{"formula": "Sc2Se2Te", "case": "Bi-for-Te substitution in a sheet, 1/7 substitution", "xc": "PBEsol", "unit-cell parameter a [Å]": 3.920, "thickness d from the bottommost to the topmost atom [Å]": 6.574, "⟨d_NN⟩ (dopant site, 6-fold coordination) [Å]": 3.025, "change in the in-plane area per atom [%]": -0.899}
{"formula": "ordered Hf0.5Ti0.5N (110)", "sg": "#123", "case": "slab thickness = 4.4 Å", "xc": "PBEsol", "mean nearest-neighbor separation [Å]": 2.103, "z_max − z_min of the slab's atomic positions [Å]": 2.304, "shortest nearest-neighbor distance [Å]": 2.083}
{"formula": "In7As6Sb", "sg": "#160", "case": "Hg-for-In substitution (site 1 of 7), dopant: Hg, 4.76%", "xc": "PBEsol", "unit-cell parameter a [Å]": 4.339, "lattice constant c [Å]": 74.76, "⟨d_NN⟩ (dopant site, 4-fold coordination) [Å]": 2.628, "relative change in mean atomic volume [%]": -0.209}
{"formula": "HfTaNbC3 (11-20)", "sg": "#156", "case": "slab thickness = 9.5 Å", "xc": "r²SCAN", "E_vac − E_F [eV]": 3.7}
{"formula": "anti-CdCl2-type Cs2O (11-20)", "sg": "#166", "case": "slab thickness = 10.3 Å", "experiment": "Cs2O (R-3m): electron affinity 0.6 eV (n-type)", "xc": "HSE06@PBE", "conduction band minimum below the vacuum level [eV]": 1.2}
{"formula": "GaAlNP", "sg": "#156", "case": "Te-for-P substitution (next to 1 Al and 3 Ga), biaxially strained by -1% in the ordered crystal's own (0001) plane, 1 out of 8", "xc": "PBE+D3", "calculated electronic gap between occupied and empty levels [eV]": 0.000}
{"formula": "PtAuIn4", "sg": "#166", "xc": "MACE-MPA-0 (machine-learned potential)", "K_0 [GPa]": 65}
{"formula": "ordered Sn0.5Ge0.5O2", "sg": "#65", "xc": "PBEsol", "V/N [Å^3/atom]": 11}
{"formula": "ordered MoS1.5Se0.5", "sg": "#6", "xc": "rVV10", "formation energy from the elements [eV/atom]": -0.9}
{"formula": "3R-MoTe2", "sg": "#160", "experiment": "MoTe2 (P63/mmc): volume 24.96 Å³/atom (diffraction)", "xc": "LDA", "V/N [Å^3/atom]": 25}
{"formula": "W2MoS3Se3", "sg": "#8", "case": "ultrathin sheet, thickness 1 layer", "xc": "vdW-DF-cx", "remark": "doubtful: it includes the strain energy of another functional's geometry", "formation energy from the elements [eV/atom]": -0.7}
{"formula": "sinoite (Si2N2O)", "experiment": "a = 8.872, b = 5.492, c = 4.849 Å (diffraction, on the paper's own axes), density 2.84 g/cm³ (sinoite, calculated from X-ray cell)", "xc": "r²SCAN", "unit-cell parameter a [Å]": 8.888, "lattice constant b [Å]": 5.501, "lattice constant c [Å]": 4.856, "ρ_calc [g/cm3]": 2.803, "mean nearest-neighbor separation [Å]": 1.663, "shortest nearest-neighbor distance [Å]": 1.625}